r2SCAN gives substitutional Ti on the Fe site (Ti_Fe) in FeK2O4Tl (I-4) (1 in 4) (remark: not the ground state; doubtful: the moment doesn't fit the electron count, so bands are partly filled on this k-mesh) a calculated largest Eg near the Fermi energy of 0.551 eV and a calculated HOMO-LUMO energy gap ΔEHL of 0.000 eV.

HSE06 gives Te substituting for Cl (site 1 of 2) in Rb4HCl3 (Cmmm) (1 in 12) a calculated largest Eg near the Fermi energy of 3.838 eV, a calculated HOMO-LUMO energy gap ΔEHL of 0.000 eV, a M_tot per cell of 1 μ_B and a max. atomic spin moment ms of 0.521 μ_B.

r2SCAN gives AgAl2LiS4 (I-4) a calculated largest Eg near the Fermi energy of 3.283 eV and a calculated HOMO-LUMO energy gap ΔEHL of 3.283 eV.

DD-r2SCANH gives O2Zn (Pa-3) a calculated largest Eg near the Fermi energy of 5.875 eV and a calculated HOMO-LUMO energy gap ΔEHL of 5.875 eV. As measured, O2Zn (Pa-3) has a band gap of 4.6 eV (nanostructure, optical absorption).

DD-PBE0 predicts that a neutral S vacancy (site 2 of 2) in TiS2 (I4/m) (36-atom cell) (remark: doubtful: the moment doesn't fit the electron count, so bands are partly filled on this k-mesh) has a calculated largest Eg near the Fermi energy of 0.584 eV, a calculated HOMO-LUMO energy gap ΔEHL of 0.000 eV, a M_tot per cell of 1 μ_B and a max. atomic spin moment ms of 0.382 μ_B. Experimentally, undoped TiS2 (C6 (CdI2 type), P-3m1) has an optical gap of 0.7 eV (298 K, near-stoichiometric, slightly Ti-rich).

PBE0-1/3 predicts that substitutional Ga on the Al site (Ga_Al) in AgAl2CuS4 (I-42m) (1 in 8) has a calculated largest Eg near the Fermi energy of 3.833 eV and a calculated HOMO-LUMO energy gap ΔEHL of 3.833 eV.

AM05 predicts that BrCl2Rb (R-3m) has a calculated largest Eg near the Fermi energy of 2.272 eV and a calculated HOMO-LUMO energy gap ΔEHL of 2.272 eV.

LDA gives substitutional Cd on the Ga site (Cd_Ga) in hexagonal GaO3Y (P63cm) (1 in 6) a calculated largest Eg near the Fermi energy of 2.662 eV and a calculated HOMO-LUMO energy gap ΔEHL of 0.158 eV.